Computed values

| compound | symmetry | case | functional | remark | result | experimental value |
|---|---|---|---|---|---|---|
| HfO2 (polar orthorhombic Pca2₁) doped with Sm on 12.5% of the cation sublattice and charge-balanced by vacancies on 3.12% of O sites | - | no applied stress, one SQS realization with cell contents Hf28Sm4O62 | hybrid DFT (HSE06) | not checked against measurements | lattice parameter a 5.281 angstrom; lattice parameter b 5.087 angstrom; lattice constant c 5.142 angstrom | - |
| Ti2AlN | P63/mmc | - | RPBE | - | lattice parameter a 3.0131 angstrom; lattice parameter c 13.7405 angstrom | a = 2.989, c = 13.614 Å (H phase, 298 K) |
| orthorhombic MoB | - | c < a < b setting | DFT-PBEsol | - | lattice parameter a 3.132 angstrom; b 8.458 angstrom; lattice parameter c 3.070 angstrom | a = 3.142, b = 8.496, c = 3.072 Å (on the paper's own axes) |
| ZB AlN containing 4.17% lithium and 4.17% vanadium (cation basis) | - | no applied stress, one SQS realization with cell contents Al44Li2V2N48 | r2SCAN+rVV10 | not checked against measurements | lattice parameter a 4.376 angstrom | - |
| hexagonal TaB2 | - | - | DFT (r2SCAN) | - | lattice parameter a 3.0903 angstrom; lattice parameter c 3.3039 angstrom | a = 3.078, c = 3.265 Å (AlB2 type) |
| polar orthorhombic (Pca21) ZrO2 with Nb on 3.12% of the cation sites and N on 1.56% of the anion sites | - | stress-free, one quasi-random Zr31NbO63N cell | hybrid DFT (HSE06) | not checked against measurements | lattice parameter a 5.268 angstrom; lattice parameter b 5.051 angstrom; lattice constant c 5.081 angstrom | - |
| Al3Ir | P63/mmc | - | RPBE | the lattice has imaginary phonons at 295 K in one or more functionals | lattice parameter a 4.3211 angstrom; lattice parameter c 7.8356 angstrom | c = 7.756 Å (Na3As type) |
| layered hexagonal (held flat) Al0.67Sc0.33N with Ga on 8.33% of the cation sites | - | clamped to the wurtzite phase's (0001) plane at +2% biaxial strain, one quasi-random Al28Sc16Ga4N48 cell | r2SCAN+rVV10 | not checked against measurements | lattice parameter a 3.331 angstrom; lattice constant c 4.432 angstrom | - |
| CaCu5-type LaCu5 | - | - | DFT (r2SCAN) | - | lattice parameter a 5.154 angstrom; lattice parameter c 4.053 angstrom | a = 5.17, c = 4.12 Å (Zn5Ca type) |
| HfO2 (polar orthorhombic Pca2₁) doped with Y on 6.25% of the cation sublattice and charge-balanced by vacancies on 1.56% of O sites | - | (001)-oriented film at -2% biaxial strain, single Hf30Y2O63 special quasirandom structure | DFT (LDA) | not checked against measurements | lattice parameter a 5.090 angstrom; lattice parameter b 4.893 angstrom; lattice constant c 5.100 angstrom | - |
| oxygen-deficient B-doped rutile TiO2 (2 Ti-site B and 1 O vacancy in 12 f.u.) | - | most stable configuration found, cell and ions fully relaxed, P1 symmetry, ideal rutile axes (a ≤ b) | DFT-PBEsol | not checked against measurements; the rutile cell is partly reconstructed; the rutile cell can't hold a distortion that may lower it | lattice parameter a 4.532 angstrom; b 4.675 angstrom; lattice parameter c 2.899 angstrom; cell volume divided by the number of formula units 30.71 Å^3; max. cell-angle deviation from 90° 0.6 deg | - |
| GaN in the NaCl (B1) structure containing 8.33% dysprosium on the metal sites | - | no applied stress, one SQS realization with cell contents Ga44Dy4N48 | DFT (LDA) | not checked against measurements | lattice parameter a 4.254 angstrom | - |